Task: estimate the PET-OMat-S (machine-learned potential) result for CaS8Ti4 (R-3m) (under uniaxial strain of +2% in the [11-20] direction).
Answer: volume per atom 21.5 A^3/atom

Task: estimate the GGA-PBEsol result for CuGa5Se8 (P-42m).
Answer: volume per atom 23.1 A^3/atom

Task: estimate the PET-OMAD-S (machine-learned potential) result for N7Ti6Zr (R-3m) (under an applied pressure of 20 GPa).
Answer: volume per atom 9.0 A^3/atom

Q: What does SevenNet-l3i5 (machine-learned potential) give for Hf2CN (Pm)?
A: The volume per atom is 12.1 A^3/atom.

Q: What does RPBE give for cubic AlCs3F6 (Fm-3m) (under uniaxial strain of +1% in the [111] direction)?
A: The volume per atom is 22.2 A^3/atom.
Measurements on unstrained AlCs3F6 (Fm-3m) find a volume of 20.26 Å³/atom (diffraction).

Task: estimate the r²SCAN+SOC result for BaHfO6SnSr (Pmmm) (under uniaxial strain of +0.8% in the [010] direction).
Answer: volume per atom 14.0 A^3/atom

Task: estimate the rSCAN result for GePd3Pt3Si2 (Amm2) ((001) plane strained biaxially by +2.4%).
Answer: volume per atom 14.8 A^3/atom

Task: estimate the PET-OMat-S+D3(BJ) (machine-learned potential) result for ordered GaTe0.125Se0.875 (P3m1) (under uniaxial strain of +0.5% in the [11-20] direction).
Answer: volume per atom 25.2 A^3/atom